An ultrathin sheet of Bi₃Sb₃Se₂STe₆ was studied in DFT-HSE06 (remark: doubtful), where its electron affinity (EA) equals 4.85 eV.
PbSrTi2O6 [P4mm] (on the lattice of BaSrTi2O6) was studied in revPBE (remark: doubtful), where its harmonic average of the effective mass of holes over crystal directions equals 1.558 m_e.
A sheet of MoSSe was studied in DFT-PBEsol (remark: without LO-TO splitting), where its top zone-centre optical mode equals 442 1/cm.
MoReSe4 [P-6m2] was studied in revPBE (remark: doubtful: it includes the strain energy of another functional's geometry), where its E_f equals -0.30 eV atom⁻¹.
Within DFT-PBEsol, trigonal ordered Ga₀.₅Al₀.₅Bi [P3m1, no. 156] (-0.8% uniaxial strain parallel to [0001]) is found to have a min. optical phonon freq. at Γ (imag. as negative) of 24.19 1/cm.
trigonal ordered GaP₀.₂₅As₀.₇₅ [P3m1, no. 156] was studied in PW91, where its electron effective mass equals 0.03 m_e. Measurements on GaP0.25As0.75 (alloy, F-43m) find an electron mass of 0.15 m_e (5.7e+18 carriers per cm³, 300 K, n-type, reflectivity and Faraday rotation).
rutile germanium oxide [P4₂/mnm, no. 136] was studied in PET-OMAD-S (machine-learned potential), where its elastic tensor component C44 equals 145.6 GPa, its ν (Hill average) equals 0.262, its longitudinal wave speed cL in a polycrystal equals 8.061 km/s, its aggregate shear-wave velocity VS equals 4.577 km/s and its elastic-constant Debye temperature TD equals 717.4 K. As measured, it has a C44 of 161.5 GPa (single crystal, ultrasonics), a Poisson's ratio of 0.256 (rutile, 293 K, Hill average of single-crystal elastic constants, ultrasonic pulse), a longitudinal speed of sound of 8.56 km/s (rutile, 293 K, Hill average of single-crystal elastic constants, ultrasonic pulse), a transverse speed of sound of 4.9 km/s (rutile, 298 K) and a Debye temperature of 773.3 K (rutile, 293 K, from elastic constants, Hill average of single-crystal elastic constants, ultrasonic pulse).
monoclinic Co₃Bi₂Te₂ [C2/m, no. 12] was studied in DFT-PBE, where its density of electronic states g(E) within roughly 0.4 eV on either side of the Fermi level equals 0.882 states/eV per atom, its spin polarization near EF equals -20.02 % and its largest local magnetic moment (spin contribution) equals 0.608 μB.
monoclinic Rb₆ClBr₅ [C2/m, no. 12] ((100) in-plane biaxial strain of +1%, no out-of-plane cell relaxation) was studied in DFT-r2SCAN, where its theoretical minimum direct band gap equals 4.842 eV.
hexagonal NaZnP [P6₃mc, no. 186] was studied in DFT-PBEsol, where its elastic tensor component C13 equals 6.33 GPa, its elastic tensor component C33 equals 55.84 GPa, its elastic tensor component C44 equals 3.69 GPa and its ν (Hill average) equals 0.312.
fluorite magnesium difluoride (-3% uniaxial strain parallel to [110]) was studied in vdW-DF-cx, where its electron effective mass equals 0.49 m_e.
Within DFT-r2SCAN, tetragonal Li₂SrSnS₄ [I4̄2m, no. 121] (+2.4% uniaxial strain parallel to [100]) is found to have an atomic volume of 22.6 Å³/atom. Experimentally, unstrained Li2SrSnS4 (I-42m) has a volume of 21.94 Å³/atom (296 K, diffraction).
Within GW (G0W0 from PBE), trigonal LiScS₂ [P3m1, no. 156] (in the LiAlS₂ lattice) is found to have a theoretical minimum direct band gap of 4.183 eV.
orthorhombic Pb₂BiTaO₆ [Amm2, no. 38] (under biaxial strain of -3% in the (100) plane) was studied in DFT-PBEsol, where its atomic volume equals 16.0 Å³/atom.
Within DFT-PBE, Co [Fmmm] (remark: not the ground state) is found to have a magnetic moment per atom of 0.00 μB per atom. When Co (hcp, P63/mmc) is measured, the saturation moment per atom is 1.7 μB.
An ultrathin sheet of MgZnPI (in-plane uniaxial ε = +3%, ⊥ shortest lattice translation) was studied in PBE+D3(BJ) (remark: doubtful), where its electron affinity (EA) equals 2.19 eV.
Within DFT-r2SCAN, orthorhombic Na₂Li₂MnO₄ [Cmcm, no. 63] is found to have a magnetic moment per atom of 0.33 μB per atom.
orthorhombic barium titanium oxide was studied in DFT-PBE, where its E_f equals -3.10 eV atom⁻¹. In the lab, BaTiO3 (P4mm) shows a formation enthalpy of -1659.8 kJ/mol (298 K).
tetragonal RuNi₂AgAl₄ [P4/mmm, no. 123] was studied in PET-OMat-S (machine-learned potential), where its elastic tensor component C44 equals 87.75 GPa.
tetragonal niobium monophosphide (NbP) [I4₁md, no. 109] was studied in PET-OMat-S (machine-learned potential), where its min. optical phonon freq. at Γ (imag. as negative) equals 177.6 1/cm.
tetragonal GaAl₂PAs₂ [I4̄m2, no. 119] ((001) in-plane biaxial strain of +3%, no out-of-plane cell relaxation) was studied in PBE0@PBE, where its theoretical E_gap equals 2.20 eV.
Within GW (G0W0 from PBE), wurtzite gallium(III) nitride is found to have a theoretical E_gap of 3.13 eV. Experimentally, it has a band gap of 3.5 eV (hexagonal, 0 K).
Within DFT-PBE, 4H-SiC [P63mc] (+1.5% biaxial strain in the (0001) plane) is found to have a min. optical phonon freq. at Γ (imag. as negative) of 190.8 1/cm and an average ε∞ of 7.200. Measurements on unstrained SiC (4H, P63mc) find an electronic permittivity of 6.56 (in the basal plane).
Within DFT-PBE, cubic Pt₃ZnO₄ [Pm3̄n, no. 223] is found to have an atomic volume of 12.2 Å³/atom.